First-principles data

tetragonal MnAl (manganese aluminum) (space group P4/mmm), +3% uniaxial strain along [110], other dimensions held / PET-OMat-S (machine-learned potential) / energy relative to the unstrained structure 8.166 meV per atom / uniaxial stress σ (positive in tension) 6.561 GPa
mu-Ta7Co6 / rSCAN / near-Fermi-level density of states (DOS, window half-width ≈ 0.4 eV) 0.979 states/eV per atom
trigonal Cs2PuCl6 (cesium hexachloroplutonate(IV)) (space group P-3m1) / r2SCAN / ΔEf -2.3 eV atom⁻¹ [experimental value: formation enthalpy -1982 kJ/mol, or -2.282 eV/atom (298.15 K, selected value of the NEA critical review)]
Hf3Zr2N4 (space group C2/m) / WC / calculated band gap 0.0 eV
CdTlSbS (space group R3m) / PBEsol (remark: without LO-TO splitting) / highest phonon wavenumber at q = 0 (without LO–TO splitting) 229 cm⁻¹
trigonal ZrSnPt3Se10 (space group P3m1) / GFN1-xTB (tight binding) (remark: doubtful: it relaxed to a cell whose proportions differ from the given one's by over 8%) / near-Fermi-level density of states (DOS, window half-width ≈ 0.4 eV) 0.587 states/eV per atom
monoclinic K2AgMnBr6 (space group C2/m), spins alternating (010) planes / r2SCAN / maximum spin magnetic moment on a single atom 4.019 μB / energy referenced to the solution from a ferromagnetic initial guess 86.37 meV per Mn atom
Sc4TaCd5 (space group P4/mmm) / TM (remark: doubtful: the cell isn't fully relaxed) / near-Fermi-level density of states (DOS, window half-width ≈ 0.2 eV) 0.881 states/eV per atom
tetragonal Ti2Ru2CoCuAl2 (space group I-4) / AM05 / near-Fermi-level density of states (DOS, window half-width ≈ 0.4 eV) 0.466 states/eV per atom
rhombohedral OsF6 (osmium(VI) fluoride) (space group R-3) / r2SCAN+D3(BJ) / near-Fermi-level density of states (DOS, window half-width ≈ 0.2 eV) 0.880 states/eV per atom / spin polarization near EF 100 % / maximum spin magnetic moment on a single atom 1.088 μB
monoclinic AsOFCl2 (space group P2_1/c), at 2 GPa / r2SCAN+D3(BJ) / me* 0.85 m_0
hexagonal VCu3 (space group P6_3/mmc) / r2SCAN / V/N 12 A^3/atom
tetragonal Mn2CoAl3 (space group P4/mmm), +3% biaxial strain in the (001) plane, other dimensions held / PBEsol+DMFT / maximum long-time d-shell magnetic moment in the paramagnetic phase 2.418 μB / max. instantaneous d moment 2.873 μB
tetragonal BaCu2S2 (space group I4/mmm), +5.4% shear strain between [001] and [100] / r2SCAN (remark: doubtful: the differences between the cells may be largely numerical noise or rounding; without LO-TO splitting) / highest phonon wavenumber at q = 0 (without LO–TO splitting) 298 cm⁻¹
In4SiS3 (space group Pmmm) / r2SCAN+D4 / V/N 22 A^3/atom
orthorhombic C4H3IN2 (space group Pnma) / PET-MAD-S 1.6+D3(BJ) (machine-learned potential) (remark: without LO-TO splitting) / highest phonon wavenumber at q = 0 (without LO–TO splitting) 3172 cm⁻¹